At the r2SCAN level, monoclinic yttrium hafnium zirconium phosphide Y3HfZr2P6 (space group C2/m) shows a formation energy of -1.69 eV/atom.

At the HSE12s level, hexagonal hafnium zirconium nitride HfZr2N3 (space group P-6m2) shows a volume of 11.7 Å³/atom.

At the PET-OMAD-S (machine-learned potential) level, tetragonal magnesium oxide (space group P42/mnm) (remark: without LO-TO splitting) shows a highest zone-center phonon frequency of 590 cm-1. Measurements on MgO (rocksalt, Fm-3m) find a highest zone-centre phonon of 396.5 cm⁻¹ (single crystal, 295 K, infrared reflectance).

At the r2SCAN+D3(BJ) level, monoclinic K2ThI2Br4 (space group C2/m) shows a formation energy of -2.05 eV/atom.

At the PBEsol level, rhombohedral calcium platinum gallium oxide Ca2PtGaO6 (space group R-3) shows a volume of 11.2 Å³/atom.

At the HSE06+D3(BJ) level, AuGaSSe (space group R3m) shows a calculated band gap of 0.00 eV.

According to r2SCAN, orthorhombic iridium aluminum sulfide IrAlS (space group Pmn21) has a density of 8.540 g/cm³, a mean distance to the nearest neighbour of 2.349 Å, a lattice constant a of 2.920 Å, a lattice constant b of 5.431 Å, a lattice constant c of 6.162 Å and a mean distance from the Al site to its 6 nearest neighbours of 2.637 Å.

At the SOGGA level, PtSn (space group P63/mmc) (on the lattice of TiSn) (remark: doubtful: it relaxed to a cell whose proportions differ from the given one's by over 8%; without LO-TO splitting) shows a highest zone-center phonon frequency of 151 cm-1.

According to LDA, cubic intermetallic RuNiAg2 (space group Fm-3m) has a density of states within about 0.2 eV of the Fermi level of 0.754 states/eV per atom, a mean Fermi velocity of 2.569 10⁵ m/s, a spin polarisation near the Fermi level of -43.95 % and a largest spin moment on one atom of 1.419 μB.

At the HSE12+SOC level, KCuF2 (space group I-42d) shows a volume of 16.2 Å³/atom.

According to MS2, tetragonal Al2CS (space group P-4m2) (shear strain of +4.5% between the [001] and [110] directions) has a calculated smallest direct gap of 1.575 eV.

At the r2SCAN level, AuSnSb (space group Pmn21) shows a density of states within about 0.2 eV of the Fermi level of 0.366 states/eV per atom, a Drude plasma energy (mean over directions) of 4.692 eV and a resistivity times mean free path, ρλ (mean over directions) of 17.42 10⁻¹⁶ Ω m².